DFT results

| Crystal | Space group | System | Method | Remark | Result | expt. |
|---|---|---|---|---|---|---|
| RhPtO2 | R-3m | - | HSE06 hybrid DFT | - | density of states within about 0.4 eV of the Fermi energy 0.072 states/eV per atom | - |
| ordered Cd₀.₂₅Zn₀.₇₅S | Pmn2₁, #31 | - | PET-MAD-S 1.6 (machine-learned potential) | - | heat of formation -1.0 eV per atom | - |
| BaCuTeO₆ | P312, #149 | (112̄0) face, film thickness 5.1 Å | SG4 | - | density of states within about 0.2 eV of the Fermi energy 1.187 states/eV per atom | - |
| TaWO4 | - | (100) film, about 8 Å thick ({001} on the underlying tetragonal axes), with Mo for the outermost Ta | GGA-PBEsol | - | ⟨dNN⟩ 1.948 Å; vertical height h between the lowest and highest atoms 7.040 Å; shortest interatomic distance between a substituted site and the remainder of the film 1.936 Å | - |
| Zr₂Cu₂Si₂AsP | P4mm, #99 | neutral arsenic vacancy defect, 32 atoms/cell | HSE06 hybrid DFT | - | density of states within about 0.4 eV of the Fermi energy 0.191 states/eV per atom | - |
| Ca₂VO₄ | Pbam, #55 | - | r2SCAN+D3(BJ)-ATM | doubtful | conduction-band effective mass 4.41 m₀ | - |
| IrCu | C2/m, #12 | (100) face, film thickness 10.7 Å | HSE06 hybrid DFT | doubtful: it includes the strain energy of another functional's geometry | surface energy per unit area 1.8 J m⁻² | - |
| cuprous chromite | Cmcm, #63 | cadmium on the copper site, sublattice concentration 1/8 | HSE06 hybrid DFT | - | computed widest DOS gap near the Fermi level EF 1.498 eV; computed energy gap between occupied and unoccupied states 0.000 eV | undoped CuCrO2 (R-3m): band gap = 3.2 eV |
| Ba₂TlPCl₂ | P6̄m2, #187 | - | r2SCAN meta-GGA | - | cell length a 4.497 Å; lattice parameter c 11.94 Å; ρ_calc 4.614 g/cm³; ⟨dNN⟩ 3.214 Å; shortest interatomic distance 3.161 Å | - |
| FeAsSe | P21/c | (010) surface, 8.7 Å film | HISS | - | VBM depth below vacuum 4.8 eV | - |
| K₄BeP₂ | R3̄m, #166 | (112̄0) face, film thickness 13.8 Å | vdW-DF3-opt1 | - | EA 2.5 eV | - |
| orthorhombic silicon diphosphide | Pnma, #62 | 2D sheet, 2 layers thick | rVV10 | - | computed band gap 1.4 eV | bulk SiP2 (Pnma): optical gap = 2.06 eV (5.5 K, A-exciton photoluminescence) |
| Pb4Cd3SeTe6 | P-1 | neutral Te-on-Pb antisite (next to 1 Se and 5 Te), 28-atom cell, from the pure elements | DFT-LDA | - | E_form 1.3 eV | - |
| SrPdCuGe₂ | I4̄m2, #119 | (100) face, film thickness 8.6 Å | HSE06 hybrid DFT | - | computed band gap 0.0 eV | - |
| stannite copper cadmium germanium sulfide | - | neutral antisite copper on the cadmium sublattice, 32 atoms/cell | GGA-PBEsol | - | computed widest DOS gap near the Fermi level EF 0.349 eV; computed energy gap between occupied and unoccupied states 0.000 eV | undoped Cu2CdGeS4 (orthorhombic, Pmn21): band gap = 2.05 eV |
| Ga4BAs5 | I-4 | Se substituting for As (next to 4 Ga), 1 in 15 | rSCAN | - | computed widest DOS gap near the Fermi level EF 1.215 eV; computed energy gap between occupied and unoccupied states 0.000 eV | - |